First-principles data

TlSe-type thallium indium ditelluride
functional: PBEsol
cell volume per atom: 31.2 Å³ per atom
experiment: volume = 32.38 Å³/atom (diffraction)

CsPbI$_{3}$ (cesium lead iodide) (Cmcm)
functional: PET-OMAD-S (machine-learned potential)
cell volume per atom: 44.1 Å³ per atom
experiment: CsPbI3 (Pnma): volume = 47.46 Å³/atom (295 K, diffraction)

Ga$_{3}$InSe$_{4}$ (Imm2)
functional: r²SCAN+D3(BJ)
theoretical width of the largest electronic gap close to E$_{F}$: 1.194 eV
theoretical energy gap between occupied and unoccupied states: 1.194 eV

Rh4Bi3PS4 (R3)
functional: MACE-MPA-0+D3(BJ) (machine-learned potential)
cell volume per atom: 18.3 Å³ per atom